First-principles data

When a (11-20)-oriented surface of rhombohedral ZnGaInO<sub>4</sub> (R3m, No. 160) (thickness t = 5.0 Å) is calculated with vdW-DF2 (remark: doubtful: it includes the strain energy of another functional's geometry), the surface energy is 1.16 J/m2.
We ran GGA-PBE on the (11-20) surface of InGaAsBi (R3m) (6.7 Å film) and found that its E<sub>vac</sub> − E<sub>VBM</sub> is 4.49 eV.
We ran GGA-PBEsol on the (001) surface of Ni (Fm-3m) (6.9 Å film) and found that its net spin moment is 0.66 μB per atom.
When zinc-blende GaP (F-43m) is calculated with LDA, the Voigt–Reuss–Hill shear modulus is 56.39 GPa, the Young's modulus E in the Hill approximation is 139.9 GPa, the single-crystal elastic constant C11 is 142.9 GPa, the single-crystal elastic constant C12 is 63.43 GPa, the single-crystal elastic constant C44 is 71.31 GPa and the ν<sub>H</sub> is 0.241. In the lab, GaP (F-43m) shows a shear modulus of 55.3 GPa (isotropic average of measured elastic constants), a Young's modulus of 140 GPa, a C11 of 141.2 GPa (zincblende, single crystal, 300 K, n-type, 1-8e16 cm-3), a C12 of 63 GPa (zincblende), a C44 of 70.5 GPa (cubic, single crystal) and a Poisson's ratio of 0.31 (single crystal).
We ran GGA-PBE on a neutral missing N atom in willemite-II Si<sub>3</sub>N<sub>4</sub> (supercell of 28 atoms) and found that its calculated largest gap near E<sub>F</sub> is 1.818 eV and its calculated energy separation between the highest filled and lowest empty states is 0.000 eV. In the lab, undoped Si3N4 (c (cubic), Fd-3m) shows a band gap of 4.8 eV.
When a (0 1 0)-oriented surface of orthorhombic InSe (Pnnm, No. 58) (thickness t = 22.1 Å) is calculated with GGA-PBEsol, the ⟨d<sub>NN</sub>⟩ is 2.676 Å, the vertical distance between the film's topmost and bottommost nuclei is 19.35 Å and the shortest interatomic distance is 2.643 Å.
When a (1 0 0)-oriented surface of orthorhombic TiWSi<sub>2</sub> (Imm2, No. 44) (thickness t = 9.3 Å) is calculated with GGA-PBEsol, the workfunction is 3.99 eV.
We ran HSE06@PBE on a (1 1 0)-oriented surface of zinc-blende AlSb (thickness t = 8.8 Å) and found that its electron affinity χ is 3.77 eV. In experiments on it, the electron affinity is 3.65 eV (single crystal, (110) face, photoelectric threshold minus gap).
We ran GGA-PBE on a (11-20)-oriented surface of trigonal In<sub>3</sub>NAs<sub>2</sub> (P3m1, No. 156) (thickness t = 4.0 Å) and found that its E<sub>vac</sub> − E<sub>VBM</sub> is 5.25 eV.
When monoclinic ordered W<sub>0.5</sub>Mo<sub>0.5</sub>SSe (Pm, No. 6) is calculated with r²SCAN+D3(BJ), the V/N is 19.3 Å³ per atom.
When a (1 1 0)-oriented surface of L10 NiCo (P4/mmm, No. 123) (thickness t = 6.9 Å) is calculated with GGA-PBEsol, the density of states within about 0.2 eV of the Fermi energy is 1.335 states/eV per atom, the spin polarisation of the electronic states near the Fermi level is -75.23 % and the maximum atom-resolved spin moment is 1.878 μ_B.
We ran LDA on Mn replacing Si (site 3 of 3) in trigonal ordered Sn<sub>0.25</sub>Ge<sub>0.375</sub>Si<sub>0.375</sub> (P3m1, No. 156) (1/12 substitution) and found that its substitution energy E<sub>sub</sub> is 1.88 eV.
We ran GGA-PBE on a (0 0 1)-oriented surface of C54-TiSi<sub>2</sub> (thickness t = 10.7 Å) and found that its density of states within about 0.2 eV of the Fermi energy is 0.587 states/eV per atom.
When a neutral missing Pb atom (site 4 of 5) in monoclinic ordered PbHf<sub>0.2</sub>Ti<sub>0.8</sub>O<sub>3</sub> (Cm, No. 8) (25-atom host supercell, chemical potentials taken from the elemental phases) is calculated with r²SCAN, the formation energy E<sub>f</sub> is 5.43 eV.
We ran GGA-PBE on a (1 1 0)-oriented surface of rock-salt PbSe (Fm-3m, No. 225) (thickness t = 11.0 Å) and found that its electron affinity χ is 4.35 eV. Experiment gives PbSe (Fm-3m) an electron affinity of 4.2 eV.
When a (1 1 0)-oriented surface of c-BP (thickness t = 12.8 Å) is calculated with HSE06, the calculated band gap E<sub>g</sub> is 1.20 eV. Experiment gives bulk BP (F-43m) a band gap of 2.0 eV (300 K).
We ran GGA-PBE on a (1 1 0)-oriented surface of orthorhombic CuPt<sub>3</sub> (Pmmm, No. 47) (thickness t = 6.8 Å) and found that its workfunction is 5.57 eV.
When orthorhombic Mo<sub>2</sub>WSi<sub>6</sub> (C222, No. 21) is calculated with HSE06, the calculated direct gap E<sub>g</sub>,dir is 1.099 eV.
We ran GGA-PBEsol on cubic PtMg<sub>2</sub>Li (Fm-3m, No. 225) and found that its density of states within about 0.2 eV of the Fermi energy is 0.365 states/eV per atom and its average Fermi velocity is 8.133 10⁵ m/s.
We ran GGA-PBEsol on neutral antisite Pt on the Pd sublattice in L10 PtPd (P4/mmm, No. 123) (supercell of 32 atoms) (remark: doubtful) and found that its density of states within about 0.4 eV of the Fermi energy is 1.519 states/eV per atom.
We ran GGA-PBEsol on Hf2Zr2TiN5 (R-3m) and found that its formation energy is -1.96 eV atom⁻¹.
We ran PW91 on NaLiH2 (P4/mmm) and found that its mixing energy relative to LiH and NaH in the Fm-3m structure is 68.65 meV/atom.
We ran r²SCAN on neutral antisite Ca on the Mg sublattice in trigonal Mg<sub>2</sub>CaAs<sub>2</sub> (P-3m1, No. 164) (supercell of 30 atoms) and found that its mean outward NN displacement Δr around the defect is 0.120 Å and its greatest distance moved by any host atom is 0.134 Å.
We ran r²SCAN on orthorhombic VTiGe<sub>4</sub> (F222, No. 22) and found that its formation energy is -0.25 eV atom⁻¹.